In experiments on NiP2 (C2/c), the formation enthalpy is -129.3 kJ/mol, or -0.4467 eV/atom (298 K, relative to white phosphorus). Within r2SCAN, monoclinic nickel diphosphide is found to have an E_form of -0.41 eV per atom. In experiments on FePt (P4/mmm), the volume is 13.70 Å³/atom (diffraction). fct iron platinum was studied in revPBE, where its volume per atom equals 14.3 Å^3/atom. Within r2SCAN, O'3-sodium nickel dioxide is found to have a stiffness matrix element C33 of 216 GPa, a stiffness matrix element C44 of 72.4 GPa and a stiffness matrix element C66 of 88.6 GPa. As measured, CeC2 (I4/mmm) has an ordered moment of 1.74 μB (for Ce, at 5 K, by neutron diffraction, on a powder). α-cerium dicarbide was studied in LDA, where its μ_spin(Ce) equals 0.00 μB. Experiment gives Co2VGa (Fm-3m) a = 5.779 Å. Co2VGa [Fm-3m] was studied in PBE+D3, where its unit-cell edge length a equals 5.697 Å. In the lab, KPb2Cl5 (P21/c) shows a shear modulus of 14.3 GPa (G66, approximate) and a Young's modulus of 27 GPa (E3, approximate). Within MS2, potassium lead chloride [P2_1/c, No. 14] (remark: it relaxed far from the starting structure) is found to have an isotropic shear modulus of 12.0 GPa, an isotropic Young's modulus of 30.7 GPa, a Poisson's ratio (polycrystalline average) of 0.286, a stiffness matrix element C11 of 43.8 GPa, a stiffness matrix element C12 of 17.3 GPa and a stiffness matrix element C13 of 19.9 GPa. orthorhombic perovskite neodymium scandium oxide was studied in LDA, where its E_form equals -3.84 eV per atom. Experiment gives Sr3(PO4)2 (R-3m) a = 5.389, c = 19.79 Å (rhombohedral, hexagonal axes). Within HSE06, alpha-Sr3(PO4)2 [R-3m] is found to have a unit-cell edge length a of 5.409 Å and a c of 19.820 Å.